r2SCAN meta-GGA predicts that Ti7Mn2 (C2/m) (+1.6% biaxial strain in the (001) plane) has an average volume per atom of 16 A^3/atom.

r2SCAN meta-GGA predicts that cobalt nickel silicide (CoNi₂Si₄) (R-3m) has a ΔE_f of -0.3 eV per atom.

r2SCAN+rVV10 gives zirconium tungsten rhenium sulfide (Zr₂WReS₈) (Pmm2) (+1.5% [100]/[001] shear strain) a theoretical E_gap of 0.0 eV.

DFT-LDA predicts that intermetallic BaCoZnAl (R3m) (+1.5% (11-20) biaxial strain) has an electronic density of states near the Fermi level (within about 0.2 eV) of 0.782 states/eV per atom and a mean magnitude of the group velocity on the Fermi surface of 3.206 10⁵ m/s.

HSE06 hybrid DFT gives cadmium mercury zinc telluride (Cd₃Hg₂ZnTe₆) (Cm) a theoretical E_gap of 1.0 eV.

evGW0@r2SCAN gives yttrium scandium indium nitride (Y₆ScInN₈) (P2/m) (+1.6% uniaxial deformation along [100], cell otherwise fixed) a theoretical minimum vertical band gap of 1.096 eV.

rev-vdW-DF2 predicts that tin oxide (SnO) (Cmce) (at a pressure of 2 GPa) has a m_e* of 0.26 m_0.

PET-OMat-S (machine-learned potential) gives ScPtAuCu (Pmmm) a G_H of 23.14 GPa, an isotropic Young's modulus in the Voigt–Reuss–Hill (VRH) scheme of 65.70 GPa, a ν (Hill average) of 0.420, a speed of sound (longitudinal, polycrystalline) of 3.618 km/s, a S-wave velocity of the polycrystalline material of 1.346 km/s and a Debye temperature (elastic) of 179.5 K.

SOGGA predicts that Pb3GeTeSSe2 (C2/m) (on the lattice of Pb3SnTeSSe2) has a theoretical minimum vertical band gap of 0.414 eV.

PBEsol+DMFT predicts that copper cobalt sulfide (Cu₂CoS₃) (Pmmn) has a maximum PM-phase persistent d-shell moment of 0.246 μB, a maximum short-time (τ = 0) d-shell moment of 1.526 μB and a quasiparticle mass enhancement of 1.253.

HSE06 hybrid DFT gives LaRuRhPt3 (Imma) a ΔE_f of -0.6 eV per atom.

rVV10 gives C₂I₄O₂Pt₂ (C2/c) (at a pressure of 2 GPa) (remark: doubtful) a m_e* of 1.37 m_0.

LAK gives Cs2Sr2PAs (P4mm) a ΔE_f of -0.9 eV per atom.

vdW-DF2 predicts that intermetallic Sc₃NiZn₂ (P-3m1) has a theoretical E_gap of 0.0 eV.

DFT (PBEsol) predicts that Hf6Bi2As (P-62m) (on the lattice of Hf6Sb2As) has an electronic density of states near the Fermi level (within about 0.2 eV) of 0.685 states/eV per atom, a G_H of 52.70 GPa, an isotropic Young's modulus in the Voigt–Reuss–Hill (VRH) scheme of 140.9 GPa, an elastic constant C11 of 209.5 GPa, an elastic constant C12 of 125.0 GPa and an elastic constant C13 of 111.5 GPa.

CHGNet 0.3.0 (machine-learned potential) predicts that barium nickel oxide (Ba₃Ni₂O₅) (Immm) (remark: without LO-TO splitting) has a highest-frequency Γ mode without LO–TO splitting of 382 cm⁻¹.

DFT (PBEsol) predicts that cesium manganese iron chloride (CsMnFeCl₆) (P-31c) (remark: not the ground state) has an electronic density of states near the Fermi level (within about 0.4 eV) of 0.697 states/eV per atom, a spin polarisation of the electronic states near the Fermi level of -17.42 %, a largest local spin magnetic moment μ_spin of 4.159 μB and an E − E(P312 ordering) of -0.029 meV atom⁻¹.

DFT (PBEsol) predicts that intermetallic MgZnPb (P6₃/mmc) (remark: without LO-TO splitting) has a highest-frequency Γ mode without LO–TO splitting of 249 cm⁻¹.

DFT (PBEsol) gives Ag₈SbP₂ (C2/m) a ΔE_f of 0.1 eV per atom.

MACE-MPA-0 (machine-learned potential) gives BaYMn2O6 (P4/mmm) a lowest ω_opt(Γ) (< 0 if imaginary) of -96.24 cm⁻¹.

PET-MAD-S 1.6 (machine-learned potential) gives C40 CrSi2 (P6222) (-1% uniaxial strain along [11-20]) an average volume per atom of 12 A^3/atom. In experiments on unstrained CrSi2 (P6422), the volume is 12.02 Å³/atom (diffraction).

SOGGA gives hafnium sulfide (Hf₂S) (P6₃/mmc) (+1.5% [0001]/[11-20] shear strain) an electronic density of states near the Fermi level (within about 0.2 eV) of 0.443 states/eV per atom, a strain energy of 1.421 meV atom⁻¹ and a tangential stress of 1.622 GPa.

MACE-MPA-0 (machine-learned potential) gives intermetallic Rb₂K₂SnBi₂ (R-3m) a ΔE_f of -0.2 eV per atom.

DFT (PBEsol) predicts that LiCo2Si (Fm-3m) has a mass density of 6.436 g/cm3, a ⟨d_NN⟩ of 2.340 Å, a cell parameter a of 5.404 Å and a mean bond length between the Li site and its 8 nearest neighbours of 2.340 Å.